Simulation summary

[DFT (PBEsol)] Fe2O14P4Sr in P-1, AFM, alternating (001) planes: largest spin moment on one atom = 4.040 μB, energy relative to the ferromagnetic start = -41.95 meV per Fe atom
[r2SCAN meta-GGA] Cr4F2O9Sn2 in C2/m: largest spin moment on one atom = 2.580 μB
[DFT-LDA] CoO4Rh2 in Fd-3m: largest spin moment on one atom = 2.237 μB; vs observed: ordered moment = 3.11 μB (for Co, at 4 K, by neutron diffraction, on a powder)
[DFT (PBEsol)] FeGaO6Sb2 in R3: largest spin moment on one atom = 3.919 μB
[r2SCAN meta-GGA] B3Ga3Gd in R3m: largest spin moment on one atom = 6.780 μB
[r²SCANh] MnSe2O6 in P21/c, +1.5% uniaxial strain along [001]: largest spin moment on one atom = 2.907 μB
[PBE+U] CoTiO3 in R-3: largest spin moment on one atom = 2.663 μB; vs observed: ordered moment = 3.08 μB (for Co, at 1.5 K, by neutron diffraction, on a powder)
[PBE+U] CsI3Mn in P6_3/mmc, (0001) in-plane biaxial strain of -3.6%, no out-of-plane cell relaxation: largest spin moment on one atom = 4.562 μB; vs observed: unstrained CsI3Mn (P63/mmc): ordered moment = 3.7 μB (for Mn, at a low temperature, by neutron scattering)
[rVV10] Ge3MnS2Se2 in Imm2: largest spin moment on one atom = 4.269 μB
[HSE06 hybrid DFT] NiAs-type CrTe in P6_3/mmc: largest spin moment on one atom = 3.934 μB; vs observed: ordered moment = 2.45 μB (NiAs type, for Cr)
[PBE+U] EuIn2Ni9 in P4/mbm: largest spin moment on one atom = 6.680 μB
[DFT (PBE)] In6MoTa in P4/mmm, +0.5% (100) biaxial strain: largest spin moment on one atom = 0.966 μB, energy relative to the unstrained cell = 0.462 meV/atom, mean in-plane stress, positive in tension = 0.688 GPa
[r2SCAN meta-GGA] CrMnO4 in Cmcm: largest spin moment on one atom = 4.410 μB
[DFT (PBE)] Na6MnAs4 in P63mc: largest spin moment on one atom = 2.110 μB
[r2SCAN meta-GGA] F7FeRbZr in Cmcm: largest spin moment on one atom = 3.730 μB
[r2SCAN meta-GGA] K2CoGe2O6 in C2221: largest spin moment on one atom = 2.640 μB
[r2SCAN meta-GGA] Cs2K4Mn2O5 in P4_2/mnm: largest spin moment on one atom = 4.220 μB
[PBE+U] Ge2NiO7Rb3 in C2/c: largest spin moment on one atom = 2.090 μB
[PBE+U] TlNiTi3O8 in Cm: largest spin moment on one atom = 1.760 μB
[PBE+U] KO4PbV in Pnma: largest spin moment on one atom = 0.000 μB
[RPBE] KVH3 in Pm-3m: largest spin moment on one atom = 2.310 μB
[DFT (PBE)] corundum V2O3 in R-3c, +1.5% shear strain between [11-20] and [1-100]: largest spin moment on one atom = 1.051 μB; vs observed: unstrained V2O3 (R-3c): ordered moment = 1.2 μB (for V)
[r2SCAN meta-GGA] Mn4O3S3 in R32, -1.5% biaxial strain in the (0001) plane: largest spin moment on one atom = 4.186 μB
[DFT-LDA] MnS2Zn in Cm: largest spin moment on one atom = 4.302 μB